Benchmark for Th7Fe3 (P63mc)

Band gap. Calculations give 0.00 eV with PBE and 0.00 eV with r²SCAN. Experiment gives 0 eV (D10_2, a metal, no gap).

Debye temperature. Calculations give 143 K with r²SCAN. Measurements give 152 K (from the low-temperature heat capacity, on a polycrystal).